DFT results

Formula, Space group, Case, Theory, Remark, Result, experiment
ZnWO3, R-3c, +0.5% uniaxial strain along [11-20], DFT-PBEsol, -, unit cell dimension a 5.419 angstrom; c 12.36 angstrom; ρ_calc 9.396 g/cm³; average nearest-neighbor distance 2.003 angstrom; shortest Zn–neighbor distance in the first coordination shell 2.002 angstrom; largest Zn–ligand distance in the first coordination shell 2.005 angstrom, -
alpha-MnTe, P63/mmc, -, DFT-PBE, not the ground state, net magnetic moment μ 2.04 μB/atom, -
rhombohedral AlSc₄N₅, R3̄m, -, DFT-r2SCAN, -, volume 10.8 Å3/atom, -
BiGaO3, P63/mmc, -, vdW-DF2, without LO-TO splitting, highest Γ-point phonon frequency 616 cm-1, -
PdNi2, Immm, -, DFT-PBE, -, DOS near EF (about ±0.2 eV) 1.691 states/eV per atom; average vF 2.363 10⁵ m/s; electron spin polarization in an energy window around EF -82.55 %; largest local spin magnetic moment μ_spin 0.790 μ_B; polarization-averaged intraband plasma energy 6.407 eV, -
orthorhombic InAlAsP, Pmm2, -, GW (G0W0 from PBE), -, calculated Eg (direct) 1.569 eV, -
hexagonal WSi2, P6222, +1.6% biaxial strain in the (0001) plane, DFT-PBE, -, out-of-plane strain normal to (0001) -1.074 %, -
orthorhombic Hf₂CTa, Imm2, -, LAK, -, DOS near EF (about ±0.2 eV) 0.768 states/eV per atom; average vF 2.659 10⁵ m/s, -
trigonal Au₅Ag₆In₃, P3m1, -2.25% biaxial strain in the (0001) plane, PET-OMat-S (machine-learned potential), -, volume 18.9 Å3/atom, -
monoclinic Ge₅SnSiC₅, Pm, "+1% uniaxial strain along [010], other dimensions held", DFT-PBEsol, -, average nearest-neighbor distance 1.935 angstrom; shortest C–neighbor distance in the first coordination shell 1.560 angstrom; largest C–ligand distance in the first coordination shell 2.099 angstrom, -
cubic Ti₃SiC₄, P4̄3m, -, SevenNet-l3i5 (machine-learned potential), -, lowest Γ-point phonon frequency excluding acoustic modes (imaginary reported as negative) 183.2 cm-1, -
orthorhombic InAl₂N₃, Cmc2₁, "+1.5% uniaxial strain along [001], other dimensions held", r2SCAN+rVV10, -, calculated Eg (direct) 1.852 eV, -
LiFeS2, C2/m, -, PW91, -, net magnetic moment μ 0.00 μB/atom, -
rhombohedral AlB₁₂C₂, R3̄m, -, PET-OMAD-S (machine-learned potential), -, volume 7.7 Å3/atom, -
trigonal calcium nitride hydride (Ca₂NH), P3̄m1, "-3% uniaxial strain along [0001], other dimensions held", PBE0, -, calculated Eg (direct) 3.373 eV, -
zinc selenide (ZnSe), -, +3.6% biaxial strain in the (001) plane, Stillinger-Weber (force field), -, volume 23.6 Å3/atom, unstrained ZnSe (F-43m): volume = 22.76 Å³/atom (diffraction)